Computed values

Calculations on w-boron nitride with GFN1-xTB (tight binding) yield a volume of 5.9 Å³/atom. In experiments on BN (F-43m), the volume is 5.91 Å³/atom (diffraction).
Calculations on rhombohedral KCs3Br2I2 (#166) with SevenNet-0+D3(BJ) (machine-learned potential) (remark: doubtful: it relaxed to a cell whose proportions differ from the given one's by over 8%) yield a volume of 48.5 Å³/atom.
With DFT-PBE, we obtain for PdNiSi2 (P21/m) a volume of 13.7 Å³/atom.
Calculations on Si3C2Ge (I-4m2) with PET-OMAD-S (machine-learned potential) yield a volume of 13.2 Å³/atom.
Calculations on NbSe2 (P63/mmc) with PBE+D3(BJ) yield a volume of 20.5 Å³/atom. In the lab, it shows a volume of 21.44 Å³/atom (diffraction).
With DFT-PBEsol, we obtain for tetragonal VNbTa2Se16 (#97) a volume of 21.7 Å³/atom.
Calculations on orthorhombic Ti3ZrS5O3 (#38) with DFT-PBEsol yield a volume of 17.0 Å³/atom.
With DFT-PBEsol, we obtain for orthorhombic cesium triiodide (CsI3) (#62) a volume of 46.5 Å³/atom. In the lab, it shows a volume of 47.45 Å³/atom (diffraction).
Calculations on AlScO3 (R32) with SevenNet-l3i5 (machine-learned potential) yield a volume of 10.3 Å³/atom. As measured, AlScO3 (Pnma) has a volume of 9.30 Å³/atom (293 K, diffraction).
With DFT (LDA), we obtain for monoclinic scandium tantalate (ScTaO4) (#7) a volume of 10.4 Å³/atom.
Calculations on Cu (Fm-3m) with PET-OMat-S (machine-learned potential) yield a volume of 11.8 Å³/atom. In experiments on Cu (Fm-3m), the volume is 11.83 Å³/atom (diffraction).
Calculations on wurtzite gallium nitride with DFT-PBEsol yield a volume of 11.4 Å³/atom. As measured, GaN (P63mc) has a volume of 11.52 Å³/atom (diffraction).
Calculations on GaSe (P-6m2) with SevenNet-l3i5+D3(BJ) (machine-learned potential) yield a volume of 24.5 Å³/atom. Measurements on it find a volume of 24.14 Å³/atom (diffraction).
With PET-OMat-S (machine-learned potential), we obtain for TaTe4 (P4/mcc) a volume of 30.0 Å³/atom. Measurements on TaTe4 (P4cc) find a volume of 28.89 Å³/atom (diffraction).
With RPBE, we obtain for Ta2MoN3 (R32) a volume of 10.8 Å³/atom.
Calculations on tetragonal NbHfC2 (#123) with DFT-PBE yield a volume of 11.9 Å³/atom.
Calculations on tetragonal Ag4BrClI2 (#107) with MACE-MPA-0+D3(BJ) (machine-learned potential) (remark: doubtful: it relaxed to a cell whose proportions differ from the given one's by over 8%) yield a volume of 27.5 Å³/atom.
With DFT-PBEsol, we obtain for Cu3Au-type MnNi3 a volume of 10.8 Å³/atom. In the lab, it shows a volume of 11.60 Å³/atom (diffraction).
Calculations on tetragonal Au2Y3 (#127) with DFT-PBEsol yield a volume of 24.3 Å³/atom. Experiment gives Au2Y3 (P4/mbm) a volume of 25.38 Å³/atom (293 K, diffraction).
With DFT-PBEsol, we obtain for Mg2SnGeO6 (Cm) a volume of 11.9 Å³/atom.
With PBE+D4, we obtain for rhombohedral BiSr3NaO6 (#167) a volume of 15.5 Å³/atom.
With PET-OMAD-S (machine-learned potential), we obtain for monoclinic Zn2Cd3S2Se3 (#8) a volume of 24.3 Å³/atom.
Calculations on NiAs-type TiAs (P63/mmc) with DFT-PBEsol yield a volume of 17.1 Å³/atom.
With DFT (r2SCAN), we obtain for rhombohedral zinc metasilicate (ZnSiO3) (#161) a volume of 8.4 Å³/atom. Experiment gives ZnSiO3 (C2/c) a volume of 11.05 Å³/atom (diffraction).
With DFT-PBE, we obtain for hexagonal Fe2SeTe (#187) a volume of 17.9 Å³/atom.
Calculations on monoclinic silica (SiO2) (#9) with DFT (r2SCAN) yield a volume of 15.1 Å³/atom. Experimentally, SiO2 (Cc) has a volume of 14.65 Å³/atom (diffraction).
Calculations on tetragonal ZrTiO4 (#119) with DFT (r2SCAN) yield a volume of 12.9 Å³/atom.
Calculations on Hf3ZnCo2Ga3 (P-6) with DFT-PBEsol yield a volume of 15.2 Å³/atom.
Calculations on cubic Ga3ScN4 (#221) with DFT-PBEsol yield a volume of 10.1 Å³/atom.
Calculations on orthorhombic IrRhO4 (#65) with SevenNet-0 (machine-learned potential) yield a volume of 10.9 Å³/atom.
With DFT-PBEsol, we obtain for cubic mercury telluride (#216) (remark: doubtful) a volume of 34.6 Å³/atom. Experiment gives it a volume of 33.85 Å³/atom (diffraction).
Calculations on monoclinic Al2GeSiO7 (#8) with MACE-MPA-0 (machine-learned potential) yield a volume of 10.8 Å³/atom.